Computed values

Calculations on tetragonal AgFeO4 [I-4] (biaxially strained by -0.8% in the (100) plane) with MACE-MPA-0 (machine-learned potential) yield a volume of 15.8 Å^3/atom.

With LDA, we obtain for tetragonal AuLiO4Sr2 [P4/mmm] a volume of 13.3 Å^3/atom.

Calculations on tetragonal ordered InAs0.875Sb0.125 [P-4m2] (biaxially strained by +2.4% in the (001) plane) with HSE06 yield a volume of 29.9 Å^3/atom.

With PBEsol, we obtain for tetragonal ordered TiTa0.5Nb0.5RuAl5 [I4/mmm] a volume of 15.2 Å^3/atom.

With r2SCAN, we obtain for orthorhombic CaO4Pb3 [Cmmm] a volume of 16.8 Å^3/atom.

Calculations on orthorhombic GaSe4V [Pnc2] with r2SCAN yield a volume of 21.0 Å^3/atom.

Calculations on triclinic C7H7BrN2S [P-1] (2 GPa) with HSE06+D3 yield a volume of 10.6 Å^3/atom. Measurements on C7H7BrN2S (P-1) at ambient pressure find a volume of 11.90 Å³/atom (100 K, diffraction).

Calculations on hexagonal NScSnZr [P-6m2] with r2SCAN yield a volume of 17.1 Å^3/atom.

With PBEsol, we obtain for tetragonal CsNbS4Tl2 [I-42m] a volume of 29.9 Å^3/atom.

With r2SCAN, we obtain for orthorhombic AgAlTe2 [Amm2] a volume of 31.2 Å^3/atom. Experiment gives AgAlTe2 (I-42d) a volume of 29.31 Å³/atom (diffraction).

With PBEsol, we obtain for SiGe [P-4m2] a volume of 21.4 Å^3/atom.

Calculations on tetragonal Ag2Co4TaTi [P-4m2] with LDA yield a volume of 12.5 Å^3/atom.

Calculations on monoclinic MgO2V [C2/m] with HSE06 yield a volume of 9.6 Å^3/atom.

Calculations on HfIrAg [Cmcm] with SevenNet-0 (machine-learned potential) (remark: doubtful: it relaxed to a cell whose proportions differ from the given one's by over 8%) yield a volume of 17.7 Å^3/atom.

Calculations on NiZnC4N4 [P42/mcm] with HSE06 yield a volume of 18.3 Å^3/atom.

With optB88-vdW, we obtain for δ-NTa [Fm-3m] a volume of 10.7 Å^3/atom. Measurements on NTa (P6/mmm) find a volume of 11.31 Å³/atom (diffraction).

Calculations on hexagonal BaO3Pt [P6_3/mmc] with TPSS yield a volume of 15.5 Å^3/atom.

With r2SCAN, we obtain for orthorhombic ordered LaTiHf0.5Zr0.5Pt2 [C222] a volume of 22.1 Å^3/atom.

Calculations on Ta4CrC4 [I4/m] with PBEsol yield a volume of 11.4 Å^3/atom.

With sX-LDA, we obtain for cubic InSbSn [F-43m] a volume of 29.9 Å^3/atom.

Calculations on tetragonal CuGa3 [P4_2/mnm] with r2SCAN yield a volume of 17.3 Å^3/atom.

With PBEsol, we obtain for GdLu5N6 [C2/m] a volume of 13.3 Å^3/atom.

With PET-OMAD-S+D3(BJ) (machine-learned potential), we obtain for orthorhombic Cl6NPS2 [Immm] a volume of 21.5 Å^3/atom.

With TPSS, we obtain for monoclinic AgO8P3 [C2/m] a volume of 13.0 Å^3/atom.

With r2SCAN, we obtain for ScB2N3 [Amm2] a volume of 10.5 Å^3/atom.

With rev-vdW-DF2, we obtain for monoclinic S6SnTiV [Cm] a volume of 19.7 Å^3/atom.

Calculations on stannite Cu2HgSe4Sn with PET-OMAD-S (machine-learned potential) yield a volume of 24.1 Å^3/atom. In the lab, it shows a volume of 24.25 Å³/atom (diffraction).

Calculations on orthorhombic LaOTe [Cmce] (biaxially strained by +0.5% in the (001) plane) with SevenNet-l3i5 (machine-learned potential) yield a volume of 23.9 Å^3/atom.

Calculations on trigonal Ag4Au3Cu2Sn3 [P3m1] with HSE06 yield a volume of 18.8 Å^3/atom.

With r2SCAN, we obtain for orthorhombic PuSi [Pnma] a volume of 22.1 Å^3/atom. When it is measured, the volume is 21.85 Å³/atom (diffraction).

With N12, we obtain for rhombohedral ordered AuAl0.5In0.5O2 [R-3m] a volume of 12.7 Å^3/atom.

Calculations on monoclinic AsBiSb2Sc4 [P2/m] (1 GPa) with PBEsol yield a volume of 23.4 Å^3/atom.